[HSE06 hybrid DFT] cesium hexafluorobromate(V) (R-3m, no. 166): calculated band-gap energy = 5.3 eV
[GW (G0W0@PBE)] Ga3P2As (P3m1): calculated band-gap energy = 1.8 eV
[DD-RSH-CAM] Ca3SeC3 (P-6m2, no. 187): calculated band-gap energy = 2.4 eV
[DD-r2SCANH] cristobalite-type PNO (I212121, no. 24), +1% biaxial strain in the (010) plane: calculated band-gap energy = 8.5 eV
[HSE06 hybrid DFT] LuInO3 (P21/m), on the lattice of LuYO3: calculated band-gap energy = 2.8 eV
[HSE12] Ca2AsPS6 (R3, no. 146): calculated band-gap energy = 3.8 eV
[LAK] NbMoPd (P4/nmm, no. 129), +2% biaxial strain in the (001) plane, other dimensions held: calculated band-gap energy = 0.0 eV
[HSE06+D3] 3R-gallium monoselenide, -0.8% uniaxial strain along [11-20]: calculated band-gap energy = 2.0 eV [lab value: unstrained GaSe (R3m): band gap = 2.0 eV]
[SCAN] Co2AlGe2 (P-3m1, no. 164), -1% biaxial strain in the (0001) plane: calculated band-gap energy = 0.0 eV
[HSE06 hybrid DFT] Ru3RhSn8 (P422): calculated band-gap energy = 0.0 eV
[MS0] NbRhGe (F-43m, no. 216), +1% uniaxial strain along [110]: calculated band-gap energy = 0.9 eV
[mBEEF] AgCu2Al3 (P-3m1, no. 164): calculated band-gap energy = 0.0 eV
[DFT (PBEsol)] Cu3C (R-3c, no. 167): calculated band-gap energy = 0.0 eV
[MS-B86bl] NiCo2SiGe (P-6m2, no. 187), at 12 GPa: calculated band-gap energy = 0.0 eV
[HSE06 hybrid DFT] Pb6S3SeTe2 (C2/m, no. 12): calculated band-gap energy = 0.9 eV
[HSE06 hybrid DFT] Zr2WV3 (R-3m, no. 166): calculated band-gap energy = 0.0 eV